Mn2CoZnC (P4/mmm)
functional: DFT (r2SCAN)
cell volume per atom: 11.8 Å³/atom

corundum-type In2S3
functional: DFT (r2SCAN)
B0: 83 GPa
observed: In2S3 (I41/amd): bulk modulus = 63 GPa (powder, high-pressure X-ray diffraction)

monoclinic MnRaO2 (P21/c)
functional: r2SCAN+U
ρ: 7.33 g/cm^3

cubic HfCu3LiTe4 (P-43m)
functional: hybrid DFT (HSE06)
theoretical band-gap energy: 2.27 eV

cubic Tm2CaO4 (Fd-3m)
functional: r2SCAN+rVV10
ρ: 7.03 g/cm^3
decomposition energy (negative if stable): 52 meV/atom

orthorhombic BPO4 (C2221)
functional: DFT (r2SCAN)
theoretical smallest direct gap: 7.74 eV

monoclinic BiAu5K4 (Cm), ISPIN = 1
functional: DFT (r2SCAN)
ρ: 7.72 g/cm^3
cohesive energy: 2.65 eV per atom
D(EF): 0.20 per eV per atom

tetragonal HfZnTeO6 (P42nm)
functional: r2SCANh
net spin moment: 0.00 μB/atom

orthorhombic Ir2CoYB2 (Cmmm), ISPIN = 1
functional: DFT (r2SCAN)
G-modulus: 134 GPa
Young's modulus (Y): 342 GPa

trigonal Li2SiF6 (P312)
functional: r2SCANh
theoretical smallest direct gap: 10.85 eV
ρ: 2.99 g/cm^3
decomposition energy (negative if stable): 23 meV/atom
observed: Li2SiF6 (hexagonal, P321): density = 2.8 g/cm³

rhombohedral Ni3MgO6 (R3)
functional: DFT (r2SCAN)
cell volume per atom: 9.1 Å³/atom

monoclinic FeMn3K4Te8 (C2)
functional: DFT (r2SCAN)
cell volume per atom: 33.3 Å³/atom

rhombohedral EuCaO2 (R-3m)
functional: r2SCAN+rVV10
ρ: 6.28 g/cm^3
decomposition energy (negative if stable): 38 meV/atom
cohesive energy: 5.74 eV per atom
D(EF): 0.33 per eV per atom

cubic AgS2 (Pa-3)
functional: DFT (PBE)
cell volume per atom: 20.3 Å³/atom

orthorhombic RhYB2 (Pnma), ISPIN = 1
functional: DFT (r2SCAN)
ρ: 7.06 g/cm^3
cohesive energy: 6.26 eV per atom
D(EF): 0.09 per eV per atom

B-Ta2O5 (C2/c)
functional: DFT (r2SCAN)
ρ: 8.75 g/cm^3
decomposition energy (negative if stable): -112 meV/atom
cohesive energy: 7.39 eV per atom
observed: Ta2O5 (phase not stated): cohesive energy = 7.16 eV per atom (atomization enthalpy at 298 K, from measured heats, thermochemical cycle); Ta2O5 (rhombic): density = 8.2 g/cm³

tetragonal MnLiO2 (I41/a)
functional: r2SCAN+U
maximum local magnetic moment: 3.31 Bohr magnetons
net magnetization: 0.00 T
lowest energy among non-FM spin configurations, referenced to FM: -24 meV per magnetic atom
observed: MnLiO2 (Pmmn): ordered moment = 3.69 μB (for Mn, 11 K, neutron powder diffraction)

tetragonal GaMnGe (P4/nmm)
functional: DFT (PBE)
ρ: 7.16 g/cm^3
decomposition energy (negative if stable): 37 meV/atom
cohesive energy: 3.51 eV per atom
D(EF): 0.56 per eV per atom

triclinic Ti5Fe3O12 (P1)
functional: r2SCAN+U
ρ: 4.67 g/cm^3

Eu2ZrNb2O10 (C2/c)
functional: DFT (r2SCAN)
ΔHf: -3.26 eV per atom

monoclinic Fe3Se5S (P2/m)
functional: DFT (r2SCAN)
cell volume per atom: 16.0 Å³/atom

Mn4GeS8 (F-43m)
functional: DFT (PBEsol)
ΔHf: -0.59 eV per atom

tetragonal Ga6Y (P4/nbm)
functional: DFT (PBE)
ΔHf: -0.32 eV per atom

CrV3O5F (P1)
functional: r2SCAN+rVV10
ΔHf: -2.63 eV per atom